HSE03 run on copper iron selenide CuFe₂Se₄ [Fd3̄m] finished: calculated bandgap = 0.0 eV
HSE06@PBE run on niobia (Nb₂O₅) [I4/mmm] finished: calculated bandgap = 2.9 eV [lab value: Nb2O5 (phase not stated): band gap 3.49 eV]
SevenNet-l3i5 (machine-learned potential) run on lithium vanadium niobium sulfide Li₂VNbS₆ [R3] (remark: without LO-TO splitting) finished: top zone-centre optical mode = 450 cm⁻¹
DFT-PBEsol run on Ba₂Ag₂PBi [P6̄m2], -0.75% equibiaxial strain in (112̄0) finished: lattice constant a = 4.688 Å, length of lattice vector c = 8.887 Å, calculated density = 7.123 g cm⁻³, mean distance to the closest neighbouring atom = 2.934 Å, shortest center-to-vertex distance in the Ba coordination polyhedron = 3.402 Å, maximum distance from Ba to its first-shell neighbors = 3.618 Å
SevenNet-l3i5+D3(BJ) (machine-learned potential) run on Mo4S4SeTe3 [Cm], +1.6% biaxial strain in the (100) plane finished: mean atomic volume = 20 Å^3/atom
DFT-PBE run on rhombohedral BiFeO3 [R3c], -3% biaxial strain in the (10-10) plane, other dimensions held (remark: not the ground state) finished: mean distance to the closest neighbouring atom = 2.038 Å, shortest center-to-vertex distance in the Bi coordination polyhedron = 2.379 Å, maximum distance from Bi to its first-shell neighbors = 2.446 Å
Stillinger-Weber (force field) run on tungsten(IV) sulfide (WS₂), isolated sheet finished: average two-dimensional elastic modulus E_2D = 123.3 N/m
DFT (LDA) run on Pt2ZnSe3 [P-3m1] finished: density of electronic states g(E) within roughly 0.4 eV on either side of the Fermi level = 0.154 states/eV per atom
PBE+D3(BJ) run on TaWSe₃Te [P3m1] finished: mean atomic volume = 22 Å^3/atom
PET-MAD-S 1.6 (machine-learned potential) run on ordered In₀.₇₅Ga₀.₂₅S [I422], at p = 0.5 GPa finished: mean atomic volume = 24 Å^3/atom
DFT-PBE run on HfZrO4 [I41/a], +1.5% shear strain between [110] and [001] finished: mean distance to the closest neighbouring atom = 2.065 Å, shortest center-to-vertex distance in the Hf coordination polyhedron = 2.089 Å, maximum distance from Hf to its first-shell neighbors = 2.096 Å
PET-OMAD-S (machine-learned potential) run on TiNiGeSi [Pmn2₁], sheared by +2.25% between the [001] and [100] axes finished: strain-induced change in total energy = 0.754 meV atom⁻¹, shear stress = 0.885 GPa
TPSS run on zirconium orthogermanate (ZrGeO₄) [Cmmm] finished: mean atomic volume = 11 Å^3/atom [lab value: ZrGeO4 (I41/a): volume 10.41 Å³/atom (diffraction)]
DFT (LDA) run on zirconium(IV) carbide (ZrC) [R3̄m] finished: mean atomic volume = 16 Å^3/atom [lab value: ZrC (Fm-3m): volume 12.98 Å³/atom (298 K, diffraction)]
HSE06@PBE run on ordered Mg₀.₃₇₅Zn₀.₆₂₅O [Pm] finished: calculated minimum vertical band gap = 3.394 eV
vdW-DF run on intermetallic CuSn₄ [Ccce] finished: ΔE_f = 0.1 eV atom⁻¹
DFT-PBEsol run on lead silicide Pb₃Si₅ [C222] finished: ΔE_f = 0.3 eV atom⁻¹
DFT-r2SCAN run on La2MgIn9 [P-3m1], -1.5% biaxial strain in the (0001) plane finished: lattice constant a = 6.538 Å, length of lattice vector c = 8.363 Å, calculated density = 7.163 g cm⁻³, mean distance to the closest neighbouring atom = 3.240 Å, shortest center-to-vertex distance in the La coordination polyhedron = 3.275 Å, maximum distance from La to its first-shell neighbors = 3.429 Å
DFT-PBEsol run on lead tin tetrafluoride (PbSnF₄) [R3̄m] finished: calculated density = 6.699 g cm⁻³, mean distance to the closest neighbouring atom = 2.511 Å, lattice constant a = 4.131 Å, length of lattice vector c = 20.22 Å, avg. NN distance at the Pb site (8 neighbors) = 2.545 Å [lab value: PbSnF4 (tetragonal, P4/nmm): density 6.57 g/cm³ (X-ray density)]
MACE-MPA-0 (machine-learned potential) run on ordered In₀.₅Ga₀.₅Te [I222], +2% equibiaxial strain in (010) finished: mean atomic volume = 32 Å^3/atom
PET-MAD-S 1.6 (machine-learned potential) run on Ga3NPAs [P3m1] finished: modulus of rigidity (Hill average) = 49.25 GPa, VRH Young's modulus = 125.5 GPa, C11 = 155.2 GPa, C12 = 62.32 GPa, C13 = 49.06 GPa, C33 = 203.9 GPa
DFT-PBEsol run on copper indium aluminum oxide Cu₃In₂AlO₆ [C2/m], +1.5% equibiaxial strain in (010) finished: strain-induced change in total energy = 5.263 meV atom⁻¹, mean in-plane stress σ_∥ (positive = tensile) = 4.873 GPa
DFT-r2SCAN run on hafnium niobium carbide HfNbC₂ [P4/mmm], +1.6% equibiaxial strain in (100) finished: density of electronic states g(E) within roughly 0.2 eV on either side of the Fermi level = 0.291 states/eV per atom, avg. Fermi velocity v_F = 7.310 10⁵ m/s, strain-induced change in total energy = 11.43 meV atom⁻¹, mean in-plane stress σ_∥ (positive = tensile) = 9.517 GPa
PET-MAD-S 1.6+D3(BJ) (machine-learned potential) run on ordered Bi₂S₁.₅Te₁.₅ [C2/m] finished: bulk modulus B = 29 GPa
TPSS run on Tl₃AsO₃ [R3m] finished: mean atomic volume = 21 Å^3/atom
AM05 run on L12 Pt₃Al finished: density of electronic states g(E) within roughly 0.2 eV on either side of the Fermi level = 0.688 states/eV per atom, avg. Fermi velocity v_F = 3.823 10⁵ m/s
DFT-PBEsol run on calcium tin lead oxide Ca₂SnPbO₆ [P4/mmm] finished: calculated density = 5.997 g cm⁻³, mean distance to the closest neighbouring atom = 2.193 Å, lattice constant a = 4.108 Å, length of lattice vector c = 8.237 Å, avg. NN distance at the Sn site (6 neighbors) = 2.034 Å
DFT-PBEsol run on intermetallic Ti₆IrAu [Pm3̄] finished: mean atomic volume = 16 Å^3/atom
DFT-PBE run on molybdenum iron boride MoFeB [Fmmm], (001)-plane biaxial strain: +3%, cell clamped out of plane finished: magnetic moment = 0.0 μ_B/atom
DFT-PBEsol run on intermetallic La₅Sn₃ [P6₃/mcm] finished: density of electronic states g(E) within roughly 0.4 eV on either side of the Fermi level = 1.147 states/eV per atom
PET-OMat-S (machine-learned potential) run on ZnTiCO [R3m], +1.5% biaxial strain in the (10-10) plane (remark: without LO-TO splitting) finished: top zone-centre optical mode = 732 cm⁻¹
DFT-PBE run on TiGeSi [F222], -1.5% [001] uniaxial strain finished: density of electronic states g(E) within roughly 0.2 eV on either side of the Fermi level = 0.355 states/eV per atom, uniaxial stress (tension positive) = -5.187 GPa